1. tetragonal Li2GaPTe(110) in P4/mmm, film 10.2 angstroms in thickness: DFT (r2SCAN) theoretical band gap 0.0 eV
2. CdCl2-type CoCl2: rev-vdW-DF2 (remark: doubtful: the gap is so narrow that the bands may be crossed or inverted) theoretical band gap 0.1 eV; vs lab value: optical gap = 3.35 eV (single crystal, charge-transfer absorption edge)
3. ZnCl2 in P42/nmc, sheet, 1 layer: PBE+D3(BJ) theoretical band gap 4.3 eV
4. rhombohedral K4HgP2(11-20) in R-3m, film 11.2 angstroms in thickness: DFT (PBEsol) theoretical band gap 0.7 eV
5. RbO in Immm, (100) surface, 8.3 Å film: DFT (PBE) theoretical band gap 0.9 eV
6. orthorhombic ordered Rb0.5Na0.5O in Pmmn: HSE06@PBE theoretical band gap 3.7 eV
7. HfTiGe2Si2 in F222, (110) surface, 4.3 Å film: optB88-vdW theoretical band gap 0.0 eV
8. CuAgInSn in P3m1, (11-20) surface, 6.4 Å film: DFT (PBEsol) theoretical band gap 0.0 eV